Q: What does PBEsol give for the (010) surface of MgZn2O3 in Imm2 (4.8 Å film)?
A: The ionization potential (IP) is 5.92 eV.

Q: What does PBE give for the (11-20) surface plane of LiNbO3-type TaLiO3 (7.7 Å film)?
A: The calculated Eg^dir is 3.197 eV.
Experimentally, bulk TaLiO3 (R3c) has a smallest direct gap of 4.9 eV (298 K).

Task: estimate the PBE result for the neutral Hf self-interstitial in hafnium niobium oxide (Hf3NbO8) in Pmm2 (24-atom cell) (remark: doubtful: the average over energy may be far from the value at the Fermi level itself, and can even change the other way).
Answer: density of states N(E) averaged over approximately EF ± 0.4 eV 0.265 states/eV per atom

Q: What does r2SCAN give for a neutral interstitial O atom in eta-Ru2Zr4N (28-atom cell)?
A: The largest host-atom relaxation distance is 0.045 Å.

Task: estimate the LDA result for an isolated sheet of 1T-SnSSe (2 layers) (remark: doubtful).
Answer: electron affinity 5.28 eV

Task: estimate the r2SCAN+rVV10 result for an As-for-Te substitution (site 3 of 3) in WNbSTe3 in P3m1 (1 in 12).
Answer: density of states N(E) averaged over approximately EF ± 0.4 eV 0.460 states/eV per atom

Task: estimate the PBEsol result for ordered Cs0.25K0.5Na0.25 in P4/mmm.
Answer: average volume per atom 69.1 A^3/atom

Q: What does HSE06@PBE give for delta-GaSe in P63mc?
A: The calculated E_gap is 1.54 eV.
Measurements on GaSe (P63mc) find a band gap of 2.3 eV (film, 3 layers, 77 K, scanning tunnelling spectroscopy).

Task: estimate the HSE06@PBE result for an isolated sheet of ordered InCl0.5Br0.5 in Amm2 (3 layers) (remark: doubtful).
Answer: electron affinity 3.01 eV

Q: What does MACE-MPA-0 (machine-learned potential) give for the (001) surface plane of intermetallic Ru3Co in C2/m (4.6 Å film)?
A: The surface energy is 2.43 J m-2.

Q: What does PBEsol give for a neutral Co vacancy (site 2 of 2) in Co3NiSi8 in C2/m (36-atom cell)?
A: The average outward displacement of the defect's nearest neighbors is -0.057 Å and the largest host-atom relaxation distance is 0.062 Å.

Task: estimate the PBEsol result for a Hg-for-Ga substitution (site 1 of 4) in Ga6AsSb5 in Pmm2 (1 in 12).
Answer: calculated gap between the highest occupied and lowest unoccupied levels 0.000 eV

Task: estimate the PBE result for a neutral P-on-Ga antisite defect (site 2 of 4) in Al2Ga4N3P3 in P3m1 (36-atom cell, from the pure elements).
Answer: ΔEf 0.71 eV

Task: estimate the AM05 result for TaAlCSi in R3m.
Answer: density of states N(E) averaged over approximately EF ± 0.2 eV 0.258 states/eV per atom and mean Fermi speed 6.496 10⁵ m/s

Task: estimate the PBE result for ZrSi4GeN8 in I-4.
Answer: average ε∞ 5.660, n_avg (long-wavelength limit, mean over directions) 2.379 and extraordinary minus ordinary refractive index 0.003

Task: estimate the PBE result for the (110) surface plane of magnesium oxide (MgO) in Fm-3m (22.3 Å film).
Answer: electron affinity 2.42 eV
Measurements on MgO (Fm-3m) find an electron affinity of 1 eV.

Task: estimate the PBEsol result for NbS2 in I41/amd.
Answer: density of states N(E) averaged over approximately EF ± 0.2 eV 0.367 states/eV per atom

Q: What does r2SCAN give for Mg substituting for In in zinc-blende InAs in F-43m (25% Mg) (remark: doubtful)?
A: The total magnetization of the cell is 0.344 μB and the largest single-site spin moment (m_max) is 0.043 μB.

Task: estimate the r2SCAN result for a neutral Si-on-Co antisite defect in cobalt nickel silicide (CoNi2Si6) in C2/m (36-atom cell).
Answer: average outward displacement of the defect's nearest neighbors 0.117 Å and largest host-atom relaxation distance 0.118 Å

Q: What does WC give for a neutral vacant Si site (site 8 of 8) in Si2GeN4 in P1 (28-atom cell)?
A: The total magnetization of the cell is 4 μB and the largest single-site spin moment (m_max) is 0.812 μB.

Task: estimate the PBEsol result for a neutral vacant C site (site 2 of 2) in Ta6C2N in P312 (27-atom cell, from the pure elements).
Answer: ΔEf 2.48 eV

Q: What does rev-vdW-DF2 give for an isolated sheet of GeSb2Se2Te2 in R3m (1 layer)?
A: The average nearest-neighbor distance is 2.869 Å, the separation of the outermost nuclei along the surface normal is 10.77 Å and the length of lattice vector a is 4.126 Å.

Task: estimate the PBEsol result for a neutral vacant As site in LuAsO4 in I41/amd (48-atom cell).
Answer: total magnetization of the cell 1 μB and largest single-site spin moment (m_max) 0.265 μB

Task: estimate the PBE result for the (010) surface of TiNbSi4 in P21/m (7.1 Å film).
Answer: work function 4.50 eV

Task: estimate the WC result for the neutral P self-interstitial in enargite-type Cu3PS4 (32-atom cell, from the pure elements) (remark: doubtful: it includes the strain energy of another functional's geometry).
Answer: ΔEf 1.74 eV

Q: What does MACE-MPA-0 (machine-learned potential) give for D03 GaFe3?
A: The average volume per atom is 12.3 A^3/atom.
Experimentally, GaFe3 (Pm-3m) has a volume of 12.45 Å³/atom (diffraction).

Task: estimate the PBE result for the (100) surface plane of Bi2OSe2 in P4/nmm (6.1 Å film).
Answer: electron affinity 4.77 eV

Q: What does rev-vdW-DF2 give for a (110) film of Cs2WCl6 (about 7 Å thick, with Br for the outermost Cl)?
A: The calculated E_gap is 0.00 eV.

Q: What does r2SCAN give for P substituting for Te (next to 2 Pd and 1 Pt) in PtPdTe2Se2 in Pm (1 in 8)?
A: The energy of substitution is 0.47 eV.

Task: estimate the RPBE result for a Nb-for-Ir substitution in pyrite-type IrO2 (1 in 8) (remark: doubtful: it includes the strain energy of another functional's geometry).
Answer: energy of substitution -5.58 eV

Q: What does r2SCAN+rVV10 give for the (100) surface of FeMoSi2 in P21 (9.3 Å film) (remark: doubtful)?
A: The work function is 3.94 eV.

Q: What does HSE06 give for a neutral vacant Sb site in a sheet of BiSbTe3 (20-atom cell)?
A: The calculated gap between the highest occupied and lowest unoccupied levels is 0.000 eV.